Task: estimate the DFT (r2SCAN) result for SnCuNi4 in C2/m, No. 12.
Answer: calculated band-gap energy 0.00 eV

Q: What does DFT (PBEsol) give for RhSrRbF6 in F-43m, No. 216 (remark: doubtful)?
A: The hole conductivity effective mass (directional harmonic mean) is 5.141 m₀.

Q: What does MS0 give for Al4SnRhSc in P4/mmm, No. 123?
A: The volume per atom is 17.9 Å³/atom.

When LaGaO3 (Pnma) is measured, the band gap is 4.4 eV.
Q: What does DFT (PBEsol) give for LaGaO3 (lanthanum gallate) in Pm-3m, No. 221?
A: The calculated Eg^dir is 3.562 eV.

Q: What does TM give for AuLa2LiO2S2 in P-4m2, No. 115?
A: The hole conductivity effective mass (directional harmonic mean) is 0.635 m₀.

Task: estimate the SG4 result for Cd3ZnS3Te in P3m1 (at 1 GPa).
Answer: volume per atom 25.0 Å³/atom

Task: estimate the revM11 result for Au2Na2SeS5 in C2, No. 5.
Answer: calculated Eg^dir 7.503 eV

Task: estimate the DFT (r2SCAN) result for Ni5Ir in C2/m, No. 12.
Answer: electronic DOS in a window of about ±0.2 eV centered on the Fermi energy 1.139 states/eV per atom, electron spin polarization in an energy window around EF -66.27 % and maximum site-projected spin moment 0.862 Bohr magnetons